Simulation summary

Q: What does LAK give for NbTaN (#8) (-1.6% (001) biaxial strain)?
A: The calculated bandgap energy is 0.00 eV.

Q: What does HSE give for AgCuTa2O6 (R32)?
A: The calculated bandgap energy is 2.10 eV.

Q: What does HSE06@PBE give for alpha-cristobalite SiO2 (#92) (+1.12% shear, axes [110] and [001])?
A: The calculated bandgap energy is 7.40 eV.
In the lab, unstrained SiO2 (phase not stated) shows a band gap of 9.0 eV (300 K).

Task: estimate the GW (G0W0@PBE) result for TaAgO3 (#221) (+4.5% (001) biaxial strain).
Answer: calculated bandgap energy 2.31 eV

Task: estimate the PBE0 result for GeSnO3 (#221) (in the unit cell of GeTiO3).
Answer: calculated bandgap energy 4.05 eV

Task: estimate the HSE06@PBE result for AlCsSiO4 (#173).
Answer: calculated bandgap energy 6.50 eV

Q: What does HSE give for BaTiO3 (Amm2)?
A: The calculated bandgap energy is 3.52 eV.
As measured, BaTiO3 (P4mm) has a band gap of 3.2 eV.

Q: What does GGA-PBE give for InI (#194)?
A: The calculated bandgap energy is 2.12 eV.

Q: What does HSE06@PBE give for glaserite-type NaK3Se2O8 (#164) (under uniaxial strain of -3% in the [1-100] direction)?
A: The calculated bandgap energy is 5.97 eV.

Q: What does GGA-PBEsol give for NiRu (#123) (+3% [100] uniaxial strain, lateral dimensions fixed)?
A: The calculated bandgap energy is 0.00 eV.

Q: What does MS2 give for NbHf7Si8 (Pmmm)?
A: The calculated bandgap energy is 0.00 eV.

Task: estimate the LAK result for vysotskite (PdS) (under an applied pressure of 12 GPa).
Answer: calculated bandgap energy 0.36 eV
Experiment gives PdS (P42/m) at ambient pressure a band gap of 1.6 eV.

Task: estimate the HSE06@PBE result for Si2GeO6 (C2) (+1% uniaxial strain along [010], other dimensions held).
Answer: calculated bandgap energy 6.57 eV

Task: estimate the HSE06@PBE result for Li2SbNbO6 (#148) (+1.5% [0001] uniaxial strain, lateral dimensions fixed).
Answer: calculated bandgap energy 4.62 eV

Task: estimate the PBE+SOC result for CuSe (#129) (biaxially strained by +2.4% in the (001) plane, cell otherwise fixed).
Answer: calculated bandgap energy 0.00 eV

Task: estimate the AM05 result for SnCuAuAg (#156).
Answer: calculated bandgap energy 0.00 eV

Q: What does DFT-LDA give for VNb2WC4 (Pmm2) (on the lattice of TaNb2WC4)?
A: The calculated bandgap energy is 0.00 eV.

Q: What does DFT-LDA give for CuBiSbCl (P3m1)?
A: The calculated bandgap energy is 0.51 eV.

Task: estimate the GGA-PBE result for LaLuN2 (P4/mmm).
Answer: calculated bandgap energy 0.00 eV

Task: estimate the LDA+SOC result for Zn2GeSe3 (#156) (in the unit cell of Zn2GeS3).
Answer: calculated bandgap energy 0.18 eV

Task: estimate the GGA-PBEsol result for PtMo6Si (#200).
Answer: calculated bandgap energy 0.00 eV

Task: estimate the HSEsol result for PtHfS4 (#10).
Answer: calculated bandgap energy 1.40 eV

Task: estimate the HSE result for LuSiGeNbO8 (I-4m2).
Answer: calculated bandgap energy 4.50 eV

Q: What does HSE06@PBE give for 3R-MoSSe (#160) (-2% (0001) biaxial strain)?
A: The calculated bandgap energy is 1.18 eV.
In experiments on MoSSe (Janus 1H monolayer, P3m1), the optical gap is 1.75 eV (monolayer, 77 K, photoluminescence).